Computed values

Task: estimate the PW91 result for Pt3 Sn7 in Im-3m.
Answer: calculated Eg 0.00 eV

Q: What does PBEsol give for Cr1 N2 Ti1 in Pmm2 (constrained to the TiWN2 lattice) (remark: without LO-TO splitting)?
A: The highest-frequency Γ mode without LO–TO splitting is 585 1/cm.

Task: estimate the PET-OMat-S (machine-learned potential) result for Ga4TeSeS2 in Pm (remark: without LO-TO splitting).
Answer: highest-frequency Γ mode without LO–TO splitting 341 1/cm

Task: estimate the PBE+D3(BJ) result for Ga1 In3 S2 Se2 in P3m1.
Answer: isotropic shear modulus μ (Hill approximation) 15.99 GPa, modulus of elasticity (Hill average) 40.67 GPa, elastic stiffness coefficient c11 72.94 GPa, elastic stiffness coefficient c12 23.32 GPa and elastic stiffness coefficient c13 12.68 GPa

Task: estimate the PBEsol result for LiNbO3-type ZnGeO3 in R3c (under biaxial strain of +2% in the (0001) plane, other dimensions fixed).
Answer: CBM effective mass 0.20 m_0

Task: estimate the GW (G₀W₀@PBE) result for InGa3SeS3 in P3m1 (-3% uniaxial strain along [0001]).
Answer: calculated direct gap Eg,dir 1.778 eV

Q: What does PBE give for Sn3Si2GeO12 in P2 (at 10 GPa) (remark: without LO-TO splitting)?
A: The highest-frequency Γ mode without LO–TO splitting is 985 1/cm.

Task: estimate the SevenNet-0 (machine-learned potential) result for α-Sr2VO4 in I4/mmm.
Answer: V/N 13.7 A^3/atom
When it is measured, the volume is 13.22 Å³/atom (diffraction).

Q: What does PBEsol give for high tridymite (SiO2) (ε_biax = -1.2% in the (0001) plane)?
A: The a-axis length is 5.196 angstrom, the lattice parameter c is 8.661 angstrom, the crystallographic density Dx is 1.971 g/cm3, the average nearest-neighbor distance is 1.601 angstrom, the minimum first-shell coordination distance d_min of Si is 1.600 angstrom and the largest Si–ligand distance in the first coordination shell is 1.609 angstrom.
When unstrained SiO2 (high tridymite, P63/mmc) is measured, the density is 2.2 g/cm³ (high-temperature form). When unstrained SiO2 (tridymite, P63/mmc) is measured, a = 5.046, c = 8.256 Å.

Q: What does PBE+D2 give for Al1 N6 Sc5 in P31m (constrained to the In5AlN6 lattice)?
A: The calculated Eg is 2.86 eV.

Task: estimate the PBEsol result for La1 Mg2 O6 Ta1 in R-3 (ε_biax = +1% in the (0001) plane).
Answer: a-axis length 5.622 angstrom, lattice parameter c 14.18 angstrom, crystallographic density Dx 5.961 g/cm3, average nearest-neighbor distance 2.052 angstrom, minimum first-shell coordination distance d_min of La 2.409 angstrom and largest La–ligand distance in the first coordination shell 2.409 angstrom

Task: estimate the r2SCAN result for Co1 Pd3 in C2/c.
Answer: crystallographic density Dx 10.98 g/cm3, average nearest-neighbor distance 2.664 angstrom, a-axis length 9.466 angstrom, unit-cell parameter b 5.435 angstrom, lattice parameter c 4.747 angstrom and conventional unit-cell parameter β 110.5 degrees

Task: estimate the PBE+U result for Fe2 O7 Sb3 in Cmc2_1.
Answer: V/N 14.2 A^3/atom

Q: What does PBE give for In3GaAl2N6 in Cm (+2% biaxial strain in the (100) plane)?
A: The largest Al–ligand distance in the first coordination shell is 1.995 angstrom and the strain component in the direction normal to (100) is -1.632 %.

Q: What does PBE+rVV10L give for Hf2 S3 Se3 Ta1 in P3m1?
A: The calculated Eg is 0.00 eV.

Q: What does r2SCAN give for C2 Mn1 Na2 O6 in P2_1/c?
A: The net spin moment is 0.00 μB per atom.